Computed values

With r²SCANh, we obtain for Ag2F5 (C2/m) a computed least direct gap of 1.67 eV and a density of 4.48 g/cm³.
With r2SCAN meta-GGA, we obtain for lithium praseodymium sulfide (LiPrS$_{2}$) (I4$_{1}$/amd, #141) a formation energy of -2.03 eV/atom.
Calculations on marcasite-type osmium diphosphide with r2SCAN meta-GGA yield a computed least direct gap of 1.20 eV.
Calculations on tetragonal Zr$_{2}$Fe with r2SCAN meta-GGA yield a volume of 19.0 Å³/atom. In experiments on it, the volume is 19.01 Å³/atom (diffraction).